r2SCAN predicts that Hf6ZnN3 in P2_1/m, #11 has a crystal density of 12.84 g/cm³, an energy above the convex hull of competing phases of 93 meV per atom, a cohesive energy Ec of 6.60 eV per atom and a DOS at the Fermi level of 0.44 per eV per atom.

r2SCAN gives GaIrEr in Pnma, #62 a crystal density of 12.87 g/cm³, an energy above the convex hull of competing phases of -28 meV per atom and a DOS at the Fermi level of 0.50 per eV per atom.

r2SCAN predicts that interstitial P in C49 HfSi2 in Cmcm has a change in the cell's net magnetic moment due to a single phosphorus interstitial of 0.00 μB.

r2SCAN gives FeZr16Si7 in I422, #97 a bulk elastic modulus of 126 GPa.

r2SCAN+rVV10 predicts that Au2IrLa5 in Pbam, #55 has a net spin moment of 0.00 Bohr magnetons per atom.

the RPA on formation and cohesion (on r2SCAN's orbitals) predicts that Bi4As3Se in Pm has an E_f (RPA) of -0.03 eV per atom and an E_coh (RPA) of 2.65 eV per atom.

r2SCAN predicts that a Ni7Nb2(110) slab in C2/m, #12 (non-spin-polarized) has an E_surf of 2.65 J m⁻².

r2SCAN predicts that Ru3HfB in Pm-3m, #221 has a V/N of 13.7 A^3/atom.

r2SCAN+U+rVV10 predicts that a Ni2BiSbO6(-111) slab in P-1, #2 has an E_surf of 1.28 J m⁻².

r2SCANh gives InAl15Si8Se8 in C2 a net spin moment of 0.00 Bohr magnetons per atom.

r2SCAN gives the (100) surface of ZnGaAlO4 in Cmcm an ionization potential of 6.73 eV.

r2SCAN+rVV10 gives a ZnTe(110) slab in F-43m, #216 a CBM depth below vacuum (semi-local functional) of 3.38 eV and an ionization energy (IE) calculated with a semilocal XC functional of 5.32 eV. Experiment gives the (110) surface of ZnTe (F-43m) an ionisation energy of 5.75 eV ((110) face). Experiment gives ZnTe (cubic, F-43m) an electron affinity of 3.5 eV.

r2SCAN gives a Vac_{Se}^{0} center in Ga3CuAs2Se2 in P-4m2, #115 a net magnetic moment of the vacancy supercell relative to the pristine supercell of 0.00 μB.

r2SCAN+rVV10 gives a Vac_{In}^{0} center in In6Se7 in P2_1/m, #11 (In-rich) an E_f of 0.74 eV.

r2SCAN+rVV10 gives Sc5Se6 in C2/m, #12 a formation enthalpy of -1.96 eV per atom.

HSE06 predicts that Cs3OI in P6_3/mmc, #194 has a calculated smallest direct band-gap energy Eg,dir of 2.94 eV.

r2SCAN predicts that a Zn2MoHf3(132) slab in Cmmm, #65 has an E_surf of 2.03 J m⁻².

r2SCAN gives MgBi4O8 in P-1, #2 a bulk elastic modulus of 88 GPa.

r2SCAN gives WKN2 in I-42d, #122 a V/N of 18.3 A^3/atom.

r2SCAN predicts that Cd5Sc in Cmmm, #65 has a V/N of 21.3 A^3/atom.

r2SCAN predicts that Cu in Fm-3m (no spin) has a formation enthalpy of 0.00 eV per atom.

r2SCAN+rVV10 gives a stannite InZn2CuS4(102) slab an E_surf of 0.71 J m⁻².

HSE06+D3 predicts that GaCu2BSe4 in I-4, #82 has a formation enthalpy of -0.41 eV per atom.

r2SCAN+rVV10 predicts that In3Te2Se2 in C2/m, #12 has a crystal density of 6.47 g/cm³, an energy above the convex hull of competing phases of 34 meV per atom, a cohesive energy Ec of 3.14 eV per atom and a DOS at the Fermi level of 0.20 per eV per atom.